Calculated properties

DFT-r2SCAN run on In2GaSb3 (P3m1) (remark: doubtful: it includes the strain energy of another functional's geometry) finished: formation energy = -0.2 eV/atom
PET-OMAD-S (machine-learned potential) run on NiSe (Fm-3m) finished: average volume per atom = 15 Å3/atom [experimental value: NiSe (P63/mmc): volume = 15.51 Å³/atom (diffraction)]